Computed values

MS1 run on InZn2Zr (space group I-4m2) finished: mean atomic volume = 18.6 A^3/atom
r2SCAN-L run on OSc6 (space group P-31m), -1.5% uniaxial strain along [0001] finished: mean atomic volume = 20.6 A^3/atom
r2SCAN+D4 run on SrCa2Ga4 (space group Immm), +2.4% biaxial strain in the (001) plane finished: mean atomic volume = 26.7 A^3/atom
PBEsol run on S5Sn4Sr2Te (space group C2) finished: mean atomic volume = 26.3 A^3/atom
HSE06 run on Mn (space group R-3m), at 15 GPa finished: mean atomic volume = 9.7 A^3/atom [experiment: Mn (I-43m) at ambient pressure: volume = 12.20 Å³/atom (diffraction)]
HSE06 run on Fe3PbSn2 (space group P6/mmm) (remark: not the ground state; doubtful) finished: mean atomic volume = 19.9 A^3/atom
r2SCAN run on Zr2Ru3IrSi3 (space group Amm2) finished: mean atomic volume = 15.0 A^3/atom
PBEsol run on AlN2Ta4Zn (space group P-6m2) finished: mean atomic volume = 13.6 A^3/atom
optB86b-vdW run on CCu2V2 (space group R-3m) finished: mean atomic volume = 11.6 A^3/atom
PBEsol run on CsKCd2OSe2 (space group Cm) finished: mean atomic volume = 27.0 A^3/atom
PBEsol run on high-pressure clinoenstatite (MgO3Si) (space group C2/c) finished: mean atomic volume = 10.1 A^3/atom [experiment: MgO3Si (Pbca): volume = 10.42 Å³/atom (diffraction)]
r2SCAN run on Bi4Ga5InNP (space group Pmm2) finished: mean atomic volume = 26.4 A^3/atom
HSE06 run on AsLuNi (space group P6_3/mmc) finished: mean atomic volume = 17.2 A^3/atom
r2SCAN run on K2NbO6Ta (space group R3m) finished: mean atomic volume = 12.9 A^3/atom
N12 run on Cd4MgSe5TeZn (space group Cm), -3% biaxial strain in the (001) plane finished: mean atomic volume = 27.2 A^3/atom
mBEEF run on KScSe2 (space group R-3m) finished: mean atomic volume = 26.6 A^3/atom
r2SCAN+SOC run on Al5As2Sb3 (space group R3m) finished: mean atomic volume = 26.8 A^3/atom
AM05+SOC run on NiAs-type STi finished: mean atomic volume = 14.2 A^3/atom [experiment: volume = 15.18 Å³/atom (diffraction)]
PBEsol run on In3GaP4 (space group Pm) finished: mean atomic volume = 24.0 A^3/atom
HSEsol run on AlCr2Mn3 (space group P4/mmm) finished: mean atomic volume = 10.8 A^3/atom
HSE06 run on Re4S4Te3Se (space group R3m), -0.5% biaxial strain in the (0001) plane finished: mean atomic volume = 20.4 A^3/atom
r2SCAN run on Be2Ta (space group P6/mmm) finished: mean atomic volume = 11.4 A^3/atom
r2SCAN+SOC run on AlTi3W2 (space group P4/mmm) finished: mean atomic volume = 16.1 A^3/atom
r2SCAN+rVV10+SOC run on As4BeGe2Mg (space group I-4) finished: mean atomic volume = 22.0 A^3/atom